Simulation summary

crystal  symmetry  method  m_e* [m_e]  expt.
SrIn2Cl4  C2/m  r²SCAN+rVV10  0.63  -
Ba(SH)2  Pnma  r²SCAN  0.97  -
potassium hexabromorhenate (K2ReBr6)  C2/m  r²SCAN+rVV10  1.70  -
PtGeO4  C2/m  r²SCAN+rVV10  0.70  -
C8H20Cl4CuN2O4  P21/c  r²SCAN+rVV10  4.10  -
Ca2MgAl2Si3O12  P-1  r²SCAN  0.47  -
atacamite (copper oxychloride)  -  r²SCAN  5.40  -
CsKMo3O10  P-1  r²SCAN  17.00  -
FrFe2Se3  Cmcm  r²SCAN+rVV10  5.00  -
MnCr2TeO8  Cmmm  r²SCAN+U  1.00  -
Ag2HgIrF8  P2/m  r²SCAN  40.00  -
K3YNp2S6  C2/m  r²SCAN+rVV10  0.42  -
CuInS2  R3m  r²SCAN  0.12  CuInS2 (I-42d): electron mass 0.16 m_e
Sr2InSbO6  P21/c  r²SCAN  0.38  -
Tl3MnV2F9  P-3m1  r²SCAN+U  0.47  -
Li3Ni2CoO6  C2/m  r²SCAN+U  3.20  -
C15H8FNO2  P-1  r²SCAN+rVV10  4.20  -
titanic sulfate (Ti(SO4)2)  R3  r²SCAN  15.00  -
La2ZrTe5  Pnma  r²SCAN+rVV10  0.87  -
Rb2KScF6  P21/c  r²SCAN  0.55  -
C14H10HgN6S2  C2/c  r²SCAN+rVV10  1.90  -
rubidium hydrogen selenate (RbHSeO4)  P212121  r²SCAN  0.65  -
lithium orthoplumbate (Li4PbO4)  Cmcm  r²SCAN  0.54  -
KTl2LuF6  I4/m  r²SCAN  0.56  -
Bi2ScAlO6  P21/c  r²SCAN  0.66  -
Rb3Pu(PO4)2  C2/m  r²SCAN  19.00  -
C12H32Au2Cl8N2O6  P-1  r²SCAN+rVV10  2.40  -
Li3OsH7  Cm  r²SCAN  1.60  -
C14H10ClN3S  P-1  r²SCAN+rVV10  12.00  -
Pd3V2S8  P-3m1  r²SCAN+rVV10  1.00  -
Ag2HgGeTe3S  Cm  r²SCAN+rVV10  0.14  -
CsKPtBi2  Pmma  r²SCAN+rVV10  0.27  -